In the lab, FeBaO3 (R3m) shows a volume of 13.08 Å³/atom (293 K, diffraction).
Q: What does LDA give for FeBaO3 (space group Pm-3m, no. 221)?
A: The volume is 11 Å³/atom.

Q: What does MACE-MPA-0 (machine-learned potential) give for InAg2 (space group R-3m, no. 166)?
A: The volume is 20 Å³/atom.

Q: What does rigid-ion Morse (force field) give for SnZrGeSiO8 (space group P-1, no. 2)?
A: The volume is 11 Å³/atom.

Q: What does PBE+D3(BJ) give for AlGa3B4N4As4 (space group P-6m2)?
A: The volume is 16 Å³/atom.

In the lab, SiO2 (C2221) shows a volume of 15.08 Å³/atom (diffraction).
Task: estimate the non-SCC DFTB (tight binding) result for orthorhombic tridymite (silicon dioxide) (space group C2221, no. 20).
Answer: volume 14 Å³/atom

Task: estimate the MACE-MPA-0+D3(BJ) (machine-learned potential) result for HfSn4S10 (space group C2/m).
Answer: volume 22 Å³/atom

Task: estimate the GFN1-xTB (tight binding) result for CSi4 (space group P1, no. 1).
Answer: volume 17 Å³/atom

Q: What does PET-OMat-S (machine-learned potential) give for Cd3MnZn2O6 (space group Cm)?
A: The volume is 15 Å³/atom.

Q: What does PBE give for TiNbSi4 (space group Amm2)?
A: The volume is 15 Å³/atom.

Q: What does PET-MAD-S 1.6 (machine-learned potential) give for AgIrTe4 (space group P21/c, no. 14)?
A: The volume is 26 Å³/atom.

Task: estimate the PET-OMat-S (machine-learned potential) result for PdNiAg2 (space group Pmmm).
Answer: volume 15 Å³/atom

Task: estimate the LDA result for ordered In0.25Al0.75P0.5Sb0.5 (space group Pmm2, no. 25).
Answer: volume 25 Å³/atom